Computed values

Nb3Au2 (I4/mmm) by r²SCAN → average linear thermal expansion coefficient at 300 K 8.7 10⁻⁶/K, average linear thermal expansion coefficient between 300 and 1000 K 9.0 10⁻⁶/K, fully quasi-harmonic thermal expansion coefficient at 300 K 9.2 10⁻⁶/K, electronic contribution to the CTE 0.1 10⁻⁶/K, Grüneisen parameter γ at 300 K 2.10, thermal pressure coefficient at 300 K 4.8 MPa/K
α-SrSiO3 by r²SCAN → average linear thermal expansion coefficient at 300 K 10.5 10⁻⁶/K, average linear thermal expansion coefficient between 300 and 1000 K 11.7 10⁻⁶/K, fully quasi-harmonic thermal expansion coefficient at 300 K 11.1 10⁻⁶/K, Grüneisen parameter γ at 300 K 1.23, thermal pressure coefficient at 300 K 2.4 MPa/K, volumetric expansion from zero-point vibrations relative to the static lattice 0.72 % of volume
hcp Ru (P63/mmc, #194) by r²SCAN → average linear thermal expansion coefficient at 300 K 6.2 10⁻⁶/K, average linear thermal expansion coefficient between 300 and 1000 K 6.7 10⁻⁶/K, fully quasi-harmonic thermal expansion coefficient at 300 K 6.4 10⁻⁶/K, electronic contribution to the CTE 0.1 10⁻⁶/K, Grüneisen parameter γ at 300 K 2.14, thermal pressure coefficient at 300 K 6.2 MPa/K; vs experimental value: linear thermal expansion coefficient 6.4 10⁻⁶/K (hcp)
MgNi2O4 (I41/a, #88) by r2SCAN+U → average linear thermal expansion coefficient at 300 K 6.3 10⁻⁶/K, average linear thermal expansion coefficient between 300 and 1000 K 8.1 10⁻⁶/K, fully quasi-harmonic thermal expansion coefficient at 300 K 6.4 10⁻⁶/K, Grüneisen parameter γ at 300 K 1.06, thermal pressure coefficient at 300 K 3.2 MPa/K, volumetric expansion from zero-point vibrations relative to the static lattice 0.89 % of volume
CuGeSiP3 (Cm, #8) by r²SCAN → average linear thermal expansion coefficient at 300 K 6.2 10⁻⁶/K, average linear thermal expansion coefficient between 300 and 1000 K 7.2 10⁻⁶/K, fully quasi-harmonic thermal expansion coefficient at 300 K 6.3 10⁻⁶/K, Grüneisen parameter γ at 300 K 0.92, thermal pressure coefficient at 300 K 1.8 MPa/K, volumetric expansion from zero-point vibrations relative to the static lattice 0.56 % of volume
Sc3VO6 (R-3, #148) by r2SCAN+U → average linear thermal expansion coefficient at 300 K 7.0 10⁻⁶/K, average linear thermal expansion coefficient between 300 and 1000 K 8.5 10⁻⁶/K, fully quasi-harmonic thermal expansion coefficient at 300 K 7.2 10⁻⁶/K, Grüneisen parameter γ at 300 K 1.41, thermal pressure coefficient at 300 K 3.8 MPa/K, volumetric expansion from zero-point vibrations relative to the static lattice 0.74 % of volume
alpha-MoB by r²SCAN → average linear thermal expansion coefficient at 300 K 5.5 10⁻⁶/K, average linear thermal expansion coefficient between 300 and 1000 K 6.7 10⁻⁶/K, fully quasi-harmonic thermal expansion coefficient at 300 K 5.7 10⁻⁶/K, electronic contribution to the CTE 0.1 10⁻⁶/K, Grüneisen parameter γ at 300 K 1.75, thermal pressure coefficient at 300 K 5.3 MPa/K
CaSc2O4 (Pnma, #62) by r²SCAN → average linear thermal expansion coefficient at 300 K 10.1 10⁻⁶/K, average linear thermal expansion coefficient between 300 and 1000 K 11.5 10⁻⁶/K, fully quasi-harmonic thermal expansion coefficient at 300 K 10.5 10⁻⁶/K, Grüneisen parameter γ at 300 K 1.67, thermal pressure coefficient at 300 K 4.6 MPa/K, volumetric expansion from zero-point vibrations relative to the static lattice 0.82 % of volume
double perovskite Y2CoMnO6 by r2SCAN+U → average linear thermal expansion coefficient at 300 K 8.0 10⁻⁶/K, average linear thermal expansion coefficient between 300 and 1000 K 9.4 10⁻⁶/K, fully quasi-harmonic thermal expansion coefficient at 300 K 8.3 10⁻⁶/K, Grüneisen parameter γ at 300 K 1.51, thermal pressure coefficient at 300 K 4.4 MPa/K, volumetric expansion from zero-point vibrations relative to the static lattice 0.73 % of volume
corundum-type In2O3 (R-3c, #167) by r²SCAN → average linear thermal expansion coefficient at 300 K 6.2 10⁻⁶/K, average linear thermal expansion coefficient between 300 and 1000 K 7.5 10⁻⁶/K, fully quasi-harmonic thermal expansion coefficient at 300 K 6.4 10⁻⁶/K, Grüneisen parameter γ at 300 K 1.22, thermal pressure coefficient at 300 K 3.2 MPa/K, volumetric expansion from zero-point vibrations relative to the static lattice 0.65 % of volume; vs experimental value: In2O3 (Ia-3): linear thermal expansion coefficient 7.2 10⁻⁶/K (300 to 1273 K)
FeB-type YPt (Pnma) by r²SCAN → average linear thermal expansion coefficient at 300 K 10.0 10⁻⁶/K, average linear thermal expansion coefficient between 300 and 1000 K 10.3 10⁻⁶/K, fully quasi-harmonic thermal expansion coefficient at 300 K 10.5 10⁻⁶/K, electronic contribution to the CTE 0.1 10⁻⁶/K, Grüneisen parameter γ at 300 K 1.74, thermal pressure coefficient at 300 K 3.2 MPa/K
α-Sr3(PO4)2 (R-3m) by r²SCAN → average linear thermal expansion coefficient at 300 K 15.7 10⁻⁶/K, fully quasi-harmonic thermal expansion coefficient at 300 K 18.0 10⁻⁶/K, Grüneisen parameter γ at 300 K 1.91, thermal pressure coefficient at 300 K 4.3 MPa/K, volumetric expansion from zero-point vibrations relative to the static lattice 0.81 % of volume, equilibrium volume at 300 K 13.03 Å³/atom; vs experimental value: volume 12.76 Å³/atom (300 K, diffraction)
MnFe15 (Pm-3m, #221) by r²SCAN → average linear thermal expansion coefficient at 300 K 12.9 10⁻⁶/K, average linear thermal expansion coefficient between 300 and 1000 K 14.1 10⁻⁶/K, fully quasi-harmonic thermal expansion coefficient at 300 K 13.7 10⁻⁶/K, electronic contribution to the CTE 0.3 10⁻⁶/K, Grüneisen parameter γ at 300 K 1.82, thermal pressure coefficient at 300 K 5.9 MPa/K
Sc4GeTe3 (Cmmm) by r²SCAN → average linear thermal expansion coefficient at 300 K 12.6 10⁻⁶/K, average linear thermal expansion coefficient between 300 and 1000 K 13.3 10⁻⁶/K, fully quasi-harmonic thermal expansion coefficient at 300 K 13.5 10⁻⁶/K, electronic contribution to the CTE 0.2 10⁻⁶/K, Grüneisen parameter γ at 300 K 1.56, thermal pressure coefficient at 300 K 2.5 MPa/K
SrAl4O7 (C2/c, #15) by r²SCAN → average linear thermal expansion coefficient at 300 K 3.5 10⁻⁶/K, average linear thermal expansion coefficient between 300 and 1000 K 5.0 10⁻⁶/K, fully quasi-harmonic thermal expansion coefficient at 300 K 3.6 10⁻⁶/K, Grüneisen parameter γ at 300 K 0.55, thermal pressure coefficient at 300 K 1.2 MPa/K, volumetric expansion from zero-point vibrations relative to the static lattice 0.69 % of volume
BeGeSb2 (I-42d, #122) by r2SCAN+rVV10 → average linear thermal expansion coefficient at 300 K 6.5 10⁻⁶/K, average linear thermal expansion coefficient between 300 and 1000 K 7.5 10⁻⁶/K, fully quasi-harmonic thermal expansion coefficient at 300 K 6.6 10⁻⁶/K, Grüneisen parameter γ at 300 K 0.79, thermal pressure coefficient at 300 K 1.1 MPa/K, volumetric expansion from zero-point vibrations relative to the static lattice 0.56 % of volume